Computed values

- platinum sulfide PtS₂ (Fd-3m), (001) facet, 7.5 Å thick film: HISS+SOC calculated smallest direct gap 1.036 eV
- bismuth sulfide Bi₂S₃ (R-3c): GGA-PBEsol calculated smallest direct gap 1.322 eV [experimental value: Bi2S3 (Pnma): smallest direct gap = 1.7 eV (electrodeposited film)]
- sodium lithium tungsten oxide Na₃LiWO₅ (P-1), (001) facet, 14.1 Å thick film: HSE06 hybrid DFT calculated smallest direct gap 4.842 eV
- barium tungsten nitride BaWN₃ (C2/m), (010) facet, 7.7 Å thick film: r2SCAN meta-GGA calculated smallest direct gap 1.203 eV
- calcium tin sulfide CaSn₂S₅ (Pmmn): HISS calculated smallest direct gap 2.712 eV, hole mass (harmonic mean over directions) 0.854 m_e
- Ga₃InP₃As (R3m), (11-20) facet, 5.9 Å thick film: GGA-PBEsol calculated smallest direct gap 0.533 eV
- CdSnO3 (P21/m), (010) surface, 6.5 Å film: HSEsol calculated smallest direct gap 2.556 eV [experimental value: bulk CdSnO3 (Pnma): band gap = 3.0 eV (powder)]
- ordered GaSe₀.₅S₀.₅ (Imm2), isolated sheet, 2L: rev-vdW-DF2 calculated smallest direct gap 1.715 eV
- lithium aluminum selenide LiAlSe₂ (I-42d), (110) facet, 6.2 Å thick film: HSE06 hybrid DFT calculated smallest direct gap 3.333 eV [experimental value: bulk LiAlSe2 (Pna21): band gap = 3.6 eV (powder, optical band gap)]
- ZrHf₂S₄Se₂ (Cm), isolated sheet, 2L: HSE06+D3 calculated smallest direct gap 1.658 eV, hole mass (harmonic mean over directions) 0.238 m_e
- MgZnO2 (P-4m2), (100) surface, 11.3 Å film: r2SCAN meta-GGA calculated smallest direct gap 2.375 eV [experimental value: MgZnO2 (alloy, P63mc): band gap = 4.5 eV (film)]
- ordered Mg₀.₅Zn₀.₅Se (I-42d), (110) facet, 8.2 Å thick film: HSE06 hybrid DFT calculated smallest direct gap 3.357 eV